Simulation summary

AlN3ScY in P3m1, #156 by DFT (PBE) => energy of formation -1.46 eV/atom
L12 LaPd3 in Pm-3m by DFT-LDA (remark: doubtful: it includes the strain energy of another functional's geometry) => energy of formation -0.79 eV/atom
SrCdPF in P4/nmm by r2SCAN meta-GGA => energy of formation -2.02 eV/atom
Ti4SiC in Imma by DFT (PBEsol) => energy of formation -0.31 eV/atom
B4N3P in Imm2, #44 by DFT-LDA (remark: doubtful: it includes the strain energy of another functional's geometry) => energy of formation -0.84 eV/atom
Ga2Se3TeTl2 in P3m1, #156 by PBE+D3(BJ) => energy of formation -0.26 eV/atom
Se3TeTiW in P3m1, #156 by vdW-DF (remark: doubtful: it includes the strain energy of another functional's geometry) => energy of formation -0.51 eV/atom
Mo2SSe3 in P-3m1, P-3m1 order with 20% unlike pairs by r²SCAN+D3(BJ)-ATM => energy of formation -0.82 eV/atom
Mn2Ta Laves phase by DFT (PBEsol) => energy of formation -0.27 eV/atom; vs measured: formation enthalpy = -43.51 kJ/mol, or -0.1503 eV/atom (C14 Laves, MgZn2-type, high-temperature direct synthesis calorimetry)
PdTe2 in P-3m1 by DFT-LDA (remark: doubtful: it includes the strain energy of another functional's geometry) => energy of formation -0.31 eV/atom; vs measured: formation enthalpy = -75.75 kJ/mol (298.15 K, solution calorimetry)
Ga3LaRh in I4mm, #107 by r2SCAN meta-GGA => energy of formation -0.78 eV/atom
GeSi14Sn in P-4m2, #115 by PW91 (remark: doubtful: it includes the strain energy of another functional's geometry) => energy of formation 0.05 eV/atom